DFT results

Q: What does SevenNet-l3i5+D3(BJ) (machine-learned potential) give for LiSrBi (space group P6<sub>3</sub>/mmc)?
A: The bulk elastic modulus is 36 GPa.

Q: What does HSE06 give for In<sub>2</sub>Ga<sub>5</sub>P<sub>7</sub> (space group R3m)?
A: The computed VBM–CBM gap is 1.8 eV.

Task: estimate the MACE-MPA-0 (machine-learned potential) result for La<sub>2</sub>YO<sub>3</sub> (space group P-3m1).
Answer: c<sub>44</sub> 74.44 GPa, Poisson's ratio from the Hill-averaged bulk and shear moduli 0.304, longitudinal wave velocity of the polycrystalline aggregate 5.711 km s⁻¹, aggregate shear-wave velocity V<sub>S</sub> 3.031 km s⁻¹ and θ<sub>D</sub> from elastic constants 401.4 K

Q: What does r2SCAN give for Y<sub>2</sub>InS (space group R-3m) (lattice parameters set to Sc<sub>2</sub>InS values) (remark: doubtful)?
A: The Fermi velocity averaged over the Fermi surface is 4.876 10⁵ m/s.

Q: What does TPSS give for ordered InAs<sub>0.2</sub>Sb<sub>0.8</sub> (space group I-4m2)?
A: The computed VBM–CBM gap is 0.0 eV.

Q: What does HSE06 give for Sr<sub>2</sub>AuAs (space group R3m)?
A: The computed VBM–CBM gap is 0.8 eV.

Task: estimate the TPSSh result for Pb<sub>2</sub>TiSnO<sub>6</sub> (space group P4mm).
Answer: computed VBM–CBM gap 2.5 eV

Q: What does r2SCAN give for ordered K<sub>2</sub>S<sub>0.5</sub>Se<sub>0.5</sub> (space group R-3m) (remark: doubtful)?
A: The hole eff. mass (directional harmonic avg.) is 3.321 mₑ.

Task: estimate the r2SCAN result for cubic perovskite KTaO<sub>3</sub> ([001]–[110] shear strain: +1.8%).
Answer: computed direct band gap 3.196 eV
When unstrained KTaO3 (Pm-3m) is measured, the smallest direct gap is 4.35 eV (single crystal, spectroscopic ellipsometry).

Q: What does HSEsol give for Nb<sub>3</sub>Cu<sub>2</sub> (space group I4/mmm) (lattice parameters set to V<sub>3</sub>Cu<sub>2</sub> values)?
A: The electronic density of states near the Fermi level (within about 0.2 eV) is 0.491 states/eV per atom.

Q: What does PBEsol give for SrCa<sub>2</sub>N<sub>2</sub> (space group P-3m1) (remark: without LO-TO splitting)?
A: The maximum zone-center phonon frequency (no LO-TO splitting) is 396 cm-1.

Q: What does r2SCAN+D3(BJ)-ATM give for Ca2CdO6W (space group R3)?
A: The conduction-band effective mass is 1.33 mₑ.

Task: estimate the r2SCAN result for TiRh<sub>5</sub> (space group Cmmm) (uniaxial strain ∥ [001]: +1%).
Answer: mean atomic volume 14 Å^3/atom

Q: What does r2SCAN give for Mn<sub>2</sub>N (space group P6<sub>3</sub>/mmc)?
A: The ΔE<sub>f</sub> is -0.1 eV per atom.

Q: What does LAK give for SrTiPt<sub>2</sub>Ga (space group I-4m2) (-1.5% equibiaxial strain in (001), other strain components zero)?
A: The electronic density of states near the Fermi level (within about 0.2 eV) is 0.881 states/eV per atom, the strain energy per atom is 6.895 meV per atom and the mean in-plane stress σ<sub>∥</sub> (positive = tensile) is -3.547 GPa.

Task: estimate the AM05 result for MnRh2Al3 (space group P4/mmm).
Answer: mean atomic volume 13 Å^3/atom

Q: What does LAK give for Ga<sub>6</sub>P<sub>2</sub>As<sub>3</sub>Sb (space group P-4m2)?
A: The computed direct band gap is 1.235 eV.

Task: estimate the PET-OMat-S (machine-learned potential) result for Rh5Cu (space group P4/mmm).
Answer: frequency of the lowest Γ-point optical mode (negative values denote imaginary frequencies) 87.74 cm-1

Q: What does SevenNet-l3i5 (machine-learned potential) give for RuCuP (space group F-43m)?
A: The longitudinal wave velocity of the polycrystalline aggregate is 4.837 km s⁻¹, the aggregate shear-wave velocity V<sub>S</sub> is 1.663 km s⁻¹ and the θ<sub>D</sub> from elastic constants is 237.0 K.

Q: What does r2SCAN give for CaAg<sub>2</sub>Se<sub>2</sub> (space group P-3m1)?
A: The hole eff. mass (directional harmonic avg.) is 0.630 mₑ.

Q: What does PET-OMAD-S (machine-learned potential) give for PdNiSi<sub>4</sub> (space group R-3m)?
A: The c<sub>44</sub> is 27.13 GPa, the Poisson's ratio from the Hill-averaged bulk and shear moduli is 0.414, the longitudinal wave velocity of the polycrystalline aggregate is 5.649 km s⁻¹, the aggregate shear-wave velocity V<sub>S</sub> is 2.166 km s⁻¹ and the θ<sub>D</sub> from elastic constants is 300.0 K.

Task: estimate the HSE06 result for Ge3TiO8 (space group Pmmm).
Answer: computed VBM–CBM gap 3.1 eV

Task: estimate the PBEsol result for LaYTl<sub>2</sub>S<sub>4</sub> (space group P2/m).
Answer: static dielectric constant κ 24

Q: What does LDA give for SrIn<sub>2</sub>P<sub>2</sub> (space group R-3m)?
A: The ΔE<sub>f</sub> is -0.6 eV per atom.

Q: What does rSCAN give for Ta<sub>2</sub>Ru<sub>3</sub>IrAl<sub>2</sub> (space group P4mm)?
A: The computed VBM–CBM gap is 0.0 eV.

Task: estimate the PBEsol result for Hf<sub>3</sub>VCN<sub>2</sub> (space group I4mm).
Answer: c<sub>33</sub> 459.6 GPa, c<sub>44</sub> 121.5 GPa, Poisson's ratio from the Hill-averaged bulk and shear moduli 0.268, longitudinal wave velocity of the polycrystalline aggregate 5.774 km s⁻¹, aggregate shear-wave velocity V<sub>S</sub> 3.249 km s⁻¹ and θ<sub>D</sub> from elastic constants 463.8 K

Q: What does r2SCAN+D3(BJ) give for HgZnSTe (space group R3m) (remark: doubtful: it includes the strain energy of another functional's geometry)?
A: The ΔE<sub>f</sub> is -0.4 eV per atom.

Task: estimate the WC result for Sc<sub>6</sub>CuAuIn<sub>4</sub> (space group I4/mmm).
Answer: electronic density of states near the Fermi level (within about 0.4 eV) 0.849 states/eV per atom

Task: estimate the SCAN+rVV10 result for In2SeS (space group R3m).
Answer: mean atomic volume 25 Å^3/atom

Q: What does r2SCAN give for L21 NbRu<sub>2</sub>Al (uniaxial strain ∥ [001]: -0.8%)?
A: The frequency of the lowest Γ-point optical mode (negative values denote imaginary frequencies) is 206.1 cm-1.

Task: estimate the LDA result for InAl3As3Sb (space group P3m1).
Answer: conduction-band effective mass 0.08 mₑ

Task: estimate the HSE06 result for CuCrSe2 (space group R3m) (at 5 GPa).
Answer: total magnetic moment per atom 0.8 μB/atom